Computed values

formula, space group, case, functional, remark, result, experimental value
Al5Cu6Ta, "Cmmm, #65", -, DFT-HSE06, -, density of states within about 0.4 eV of the Fermi level 0.295 states/eV per atom, -
Pd3Mg, "Pmmn, #59", -, DFT-r2SCAN, doubtful, refractive index at 589 nm 2.632, -
Mn2AgSbTe4, "I-42m, #121", -, PBEsol+DMFT, not the ground state, largest lasting moment of a d shell in the paramagnet 4.799 μB; largest instantaneous moment of a d shell 4.821 μB, -
CoIrCeSi2, "I-4m2, #119", -, DFT-PBEsol, -, formation energy -0.92 eV per atom, -
Hf3VFe4, P4/mmm, -, DFT (LDA), -, volume 13.5 Å³ per atom, -
C8H28F6N2O4V2, "P-1, #2", -, r2SCAN+rVV10, -, largest spin moment on one atom 1.034 μB, -
Co5Ti4Mg, "P4/mmm, #123", -, MS1, doubtful, volume 13.6 Å³ per atom, -
C6H12AgN2O8, "P-1, #2", +2.4% equibiaxial strain in (001), HSE06+D3(BJ), -, density of states within about 0.4 eV of the Fermi level 0.096 states/eV per atom, -
AlTlAgNaS4, "I-4, #82", -, DFT-r2SCAN, -, volume 24.3 Å³ per atom, -
Zn3Ta, "P-6m2, #187", -, DFT-PBEsol, without LO-TO splitting, highest zone-center phonon frequency 222 cm⁻¹, -
Sn2AuNi2, "P3m1, #156", -, DFT-r2SCAN, -, formation energy -0.17 eV per atom, -
huanzalaite (WMgO4), -, -0.5% equibiaxial strain in (001), SevenNet-0 (machine-learned potential), -, volume 11.4 Å³ per atom, unstrained WMgO4 (P2/c): volume = 11.00 Å³/atom (diffraction)